DFT results

| Formula | Symmetry | Case | Functional | Remark | Result | measured |
|---|---|---|---|---|---|---|
| bcc iron | Im-3m, cubic | +2.4% strain along the [001] axis, no transverse cell relaxation | DFT (PBE) | - | density of states within about 0.2 eV of the Fermi level 0.945 states/eV per atom; mean Fermi velocity 4.091 10⁵ m/s; spin polarisation near the Fermi level 46.80 %; largest spin moment on one atom 2.168 μB | unstrained Fe (α, Im-3m): ordered moment = 2.175 μB (for Fe, 300 K, spin moment) |
| Na5KS6 | Amm2, orthorhombic | - | DFT (PBE) | - | theoretical band gap 0.8 eV | - |
| InLi3 | Fm-3m, cubic | - | PW91 | - | elastic constant C44 27.17 GPa; Poisson's ratio (Hill average) 0.258; longitudinal speed of sound in a polycrystal 3.827 km/s; transverse speed of sound in a polycrystal 2.185 km/s; elastic Debye temperature 274.0 K | - |
| Ca4PSbO | I4mm, tetragonal | - | DFT (PBE) | doubtful: it includes the strain energy of another functional's geometry | formation energy -1.6 eV per atom | - |
| ZnCoOS | P3m1, trigonal | under biaxial strain of +1.2% in the (0001) plane | MACE-MPA-0 (machine-learned potential) | - | volume 16 Å³ per atom | - |
| PbFCl | P63/mmc, hexagonal | uniaxial strain ε = +0.5% along [0001] | PET-MAD-S 1.6 (machine-learned potential) | - | volume 21 Å³ per atom | unstrained PbFCl (P4/nmm): volume = 20.32 Å³/atom (diffraction) |
| ordered Si0.5Ge0.5 | P3m1, trigonal | under biaxial strain of +1% in the (10-10) plane | DFT (PBEsol) | - | lattice constant c 9.713 Å; density 3.840 g/cm³; mean distance to the nearest neighbour 2.400 Å; shortest distance from Si to its first shell of neighbours 2.371 Å; longest distance from Si to its first shell of neighbours 2.425 Å; strain normal to the (10-10) plane -0.512 % | - |
| antifluorite magnesium plumbide | - | at 6 gigapascals | DFT (r2SCAN) | - | volume 24 Å³ per atom | Mg2Pb (Fm-3m) at ambient pressure: volume = 26.38 Å³/atom (293 K, diffraction) |
| SnGaMo3Zr3 | R3, rhombohedral | at 6 gigapascals | DFT (PBEsol) | - | change in volume -3.464 % | - |
| ordered Sc0.5In0.5N | R-3m, rhombohedral | - | DFT (LDA) | - | formation energy -1.1 eV per atom | - |
| Au2AgInSn4 | P2/m | - | DFT (r2SCAN) | - | density 9.259 g/cm³; mean distance to the nearest neighbour 2.833 Å; lattice constant a 5.625 Å; lattice constant b 4.410 Å; lattice constant c 7.896 Å; β of the conventional cell 92.07 ° | - |
| FePt2Pd | P4/mmm | - | DFT (PBEsol) | not the ground state | elastic constant C12 211.4 GPa; elastic constant C13 190.6 GPa; elastic constant C33 307.7 GPa; elastic constant C44 109.2 GPa; largest spin moment on one atom 3.205 μB; Poisson's ratio (Hill average) 0.335 | - |